{"formula": "Fe7Mo6", "sg": "R-3m", "xc": "GGA-PBEsol", "remark": "the magnetic order is undecided", "largest atomic moment [μB]": 1.14, "magnetisation [T]": 0.23, "size of the spin polarisation at Fermi level [%]": 13}
{"formula": "NiFe2", "sg": "Cmcm", "xc": "r²SCAN", "largest atomic moment [μB]": 3.05, "magnetisation [T]": 2.20, "size of the spin polarisation at Fermi level [%]": 34, "lead of parallel spins over the best other order [meV per magnetic atom]": 97}
{"formula": "double perovskite WCrCa2O6", "xc": "r²SCAN+U", "remark": "the magnetic order is undecided", "largest atomic moment [μB]": 2.35, "magnetisation [T]": 0.20, "lead of parallel spins over the best other order [meV per magnetic atom]": -22.1}
{"formula": "InZn2Ti2", "sg": "P4/m", "xc": "r²SCAN+rVV10", "largest atomic moment [μB]": 0.51, "magnetisation [T]": 0.00, "size of the spin polarisation at Fermi level [%]": 0.00, "lead of parallel spins over the best other order [meV per magnetic atom]": -8}
{"formula": "Mn2FeGe3", "sg": "P3", "xc": "r²SCAN", "largest atomic moment [μB]": 3.13, "magnetisation [T]": 0.00, "size of the spin polarisation at Fermi level [%]": 0.00, "lead of parallel spins over the best other order [meV per magnetic atom]": -6}
{"formula": "YFeAl4", "sg": "P21/m", "xc": "r²SCAN", "largest atomic moment [μB]": 1.86, "magnetisation [T]": 0.00, "size of the spin polarisation at Fermi level [%]": 0.00, "lead of parallel spins over the best other order [meV per magnetic atom]": -72.1}
{"formula": "Fe53P", "sg": "R32", "xc": "r²SCAN", "largest atomic moment [μB]": 3.12, "magnetisation [T]": 2.57, "size of the spin polarisation at Fermi level [%]": 41, "lead of parallel spins over the best other order [meV per magnetic atom]": 41}
{"formula": "barium cobalt arsenate (BaCo2(AsO4)2)", "sg": "R-3", "xc": "r²SCAN+U", "remark": "the magnetic order is undecided", "largest atomic moment [μB]": 2.62, "magnetisation [T]": 0.41, "lead of parallel spins over the best other order [meV per magnetic atom]": 0.0, "measured": "ordered moment = 2.9 μB (single crystal, for Co, 4.2 K, helimagnetic, moments in (001) plane, neutron diffraction)"}
{"formula": "Co2Sr2I", "sg": "P6_3/mmc", "xc": "r²SCAN", "remark": "the magnetic order is undecided", "largest atomic moment [μB]": 1.73, "magnetisation [T]": 0.00, "size of the spin polarisation at Fermi level [%]": 0.00, "lead of parallel spins over the best other order [meV per magnetic atom]": -0.8}
{"formula": "BiSr6O8", "sg": "Fm-3m", "xc": "r²SCAN", "remark": "the magnetic order is undecided", "largest atomic moment [μB]": 0.08, "magnetisation [T]": 0.03, "size of the spin polarisation at Fermi level [%]": 49}
{"formula": "VFe3Al2", "sg": "Cmmm", "xc": "r²SCAN", "remark": "the magnetic order is undecided", "largest atomic moment [μB]": 1.73, "magnetisation [T]": 0.00, "size of the spin polarisation at Fermi level [%]": 0.00}
{"formula": "Ru2CoB2", "sg": "P4/mbm", "xc": "r²SCAN", "largest atomic moment [μB]": 1.19, "magnetisation [T]": 0.00, "size of the spin polarisation at Fermi level [%]": 0.00, "lead of parallel spins over the best other order [meV per magnetic atom]": -34}
{"formula": "Fe15NiRb16F48", "sg": "Fmmm", "xc": "r²SCAN+U", "largest atomic moment [μB]": 3.46, "magnetisation [T]": 0.02, "lead of parallel spins over the best other order [meV per magnetic atom]": -36}
{"formula": "Sn8NiCd7Cu16Te16S16", "sg": "Fmm2", "xc": "r²SCAN+rVV10", "remark": "the magnetic order is undecided", "largest atomic moment [μB]": 1.16, "magnetisation [T]": 0.00, "size of the spin polarisation at Fermi level [%]": 0.00, "lead of parallel spins over the best other order [meV per magnetic atom]": -2}
{"formula": "Ni5(PO4)4", "sg": "P-1", "xc": "r²SCAN", "largest atomic moment [μB]": 1.63, "magnetisation [T]": 0.36}
{"formula": "thiospinel Rh2CoS4", "xc": "r²SCAN", "largest atomic moment [μB]": 2.11, "magnetisation [T]": 0.00, "lead of parallel spins over the best other order [meV per magnetic atom]": -101}
{"formula": "dicalcium cuprate (Ca2CuO3)", "sg": "Immm", "xc": "r²SCAN", "largest atomic moment [μB]": 0.48, "magnetisation [T]": 0.00, "lead of parallel spins over the best other order [meV per magnetic atom]": -84, "measured": "ordered moment = 0.09 μB (quasi one-dimensional corner-sharing Cu-O chain structure, single crystal, for Cu, zero-field muon spin relaxation)"}
{"formula": "Ir3Co", "sg": "I4/mmm", "xc": "r²SCAN", "largest atomic moment [μB]": 2.08, "magnetisation [T]": 0.57, "size of the spin polarisation at Fermi level [%]": 22, "lead of parallel spins over the best other order [meV per magnetic atom]": 5}
{"formula": "CaLaFeMoO6", "sg": "Pc", "xc": "r²SCANh", "largest atomic moment [μB]": 3.88, "magnetisation [T]": 0.29, "lead of parallel spins over the best other order [meV per magnetic atom]": 56}
{"formula": "CrCeF6", "sg": "Fm-3m", "xc": "r²SCAN+U", "remark": "the magnetic order is undecided", "largest atomic moment [μB]": 2.41, "magnetisation [T]": 0.00, "lead of parallel spins over the best other order [meV per magnetic atom]": -1}
{"formula": "molybdenum ferrite (Fe2MoO4)", "sg": "Cm", "xc": "r²SCAN", "largest atomic moment [μB]": 3.50, "magnetisation [T]": 0.00, "lead of parallel spins over the best other order [meV per magnetic atom]": -86, "measured": "Fe2MoO4 (inverse spinel, Fd-3m): saturation moment per atom = 0.0257 μB (0 K)"}
{"formula": "V16AsSe15", "sg": "Cm", "xc": "r²SCAN", "largest atomic moment [μB]": 2.37, "magnetisation [T]": 0.00, "lead of parallel spins over the best other order [meV per magnetic atom]": -205}
{"formula": "Cd11Zn4HfTe16", "sg": "I-42m", "xc": "r²SCAN+rVV10", "remark": "the magnetic order is undecided", "largest atomic moment [μB]": 0.85, "magnetisation [T]": 0.02, "size of the spin polarisation at Fermi level [%]": 83, "lead of parallel spins over the best other order [meV per magnetic atom]": 0.0}
{"formula": "Mg2Co3O8", "sg": "C2/m", "xc": "r²SCAN", "remark": "the magnetic order is undecided", "largest atomic moment [μB]": 0.74, "magnetisation [T]": 0.28, "lead of parallel spins over the best other order [meV per magnetic atom]": 0.0}